We ran GFN1-xTB (tight binding) on In3AlN4 [R3m] (on the lattice of In3GaN4) and found that its bulk modulus is 80 GPa.
We ran DFT (PBE) on Mg3Sn [Pm-3m] and found that its bulk modulus is 45 GPa.
We ran MACE-MPA-0 (machine-learned potential) on Ba2HfNbO6 [P4/mmm] and found that its bulk modulus is 155 GPa.
When Ni [Fm-3m] is calculated with DFT (LDA), the bulk modulus is 255 GPa. Experimentally, it has a bulk modulus of 177.3 GPa (soft).
When SnGe2S3 [P-3m1] is calculated with DFT (PBEsol), the bulk modulus is 68 GPa.
We ran DFT (PBEsol) on AlF3 [Pm-3m] and found that its bulk modulus is 131 GPa. Experiment gives AlF3 (R-3c) a bulk modulus of 53.06 GPa (powder, 295 K, diamond-anvil X-ray diffraction).
When MnFePt [Cm] is calculated with PET-OMat-S (machine-learned potential) (remark: doubtful), the bulk modulus is 152 GPa.
When Mg2MnSe3 [C2/m] is calculated with PET-OMat-S (machine-learned potential), the bulk modulus is 65 GPa.
When Ga5AlP4As2 [Cm] is calculated with PET-OMat-S+D3(BJ) (machine-learned potential), the bulk modulus is 77 GPa.
When Mg4ZnSb [R-3m] is calculated with PET-OMAD-S (machine-learned potential), the bulk modulus is 40 GPa.
We ran MACE-MPA-0 (machine-learned potential) on WVO4 [Cmmm] (remark: not the ground state; doubtful: it relaxed to a cell whose proportions differ from the given one's by over 8%) and found that its bulk modulus is 186 GPa.
We ran r²SCAN+SOC on Pa [I4/mmm] and found that its bulk modulus is 100 GPa. Measurements on Pa (I4/mmm) find a bulk modulus of 118 GPa (Pa-I, body-centered tetragonal, 298 K, isothermal, Birch-Murnaghan fit, high-pressure X-ray diffraction).
We ran r²SCAN+D3(BJ) on NaCl-type SrTe and found that its bulk modulus is 36 GPa. Experimentally, it has a bulk modulus of 40 GPa.
We ran DFT (LDA) on InAl2NAs2 [I-4m2] and found that its bulk modulus is 87 GPa.
We ran DFT (PBEsol) on Cd2SSe [P4/mmm] and found that its bulk modulus is 79 GPa.
When PtNi2RuAl2 [P4mm] is calculated with PET-OMat-S (machine-learned potential), the bulk modulus is 189 GPa.
We ran PET-OMat-S (machine-learned potential) on Fe3CoPd8 [P2/m] and found that its bulk modulus is 145 GPa.
We ran DFT (PBEsol) on Cs5RbBr6 [P-3m1] and found that its bulk modulus is 13 GPa.
When SnZr2WS8 [P3m1] is calculated with GFN1-xTB (tight binding) (remark: doubtful: it relaxed to a cell whose proportions differ from the given one's by over 8%), the bulk modulus is 49 GPa.
When CoAgCu4 [Cm] is calculated with PET-OMat-S (machine-learned potential), the bulk modulus is 133 GPa.
We ran DFT (PBEsol) on NaCl-type HgS (on the lattice of CdS) and found that its bulk modulus is 97 GPa. As measured, unstrained HgS (phase not stated) has a bulk modulus of 68.6 GPa.
When Si7Ge [P-43m] is calculated with DFT (PBE), the bulk modulus is 85 GPa.
We ran PBE+D3(BJ) on GeSSe [P3m1] and found that its bulk modulus is 40 GPa.
When MgNb2O6 [P2_12_12] is calculated with SevenNet-0+D3(BJ) (machine-learned potential), the bulk modulus is 138 GPa.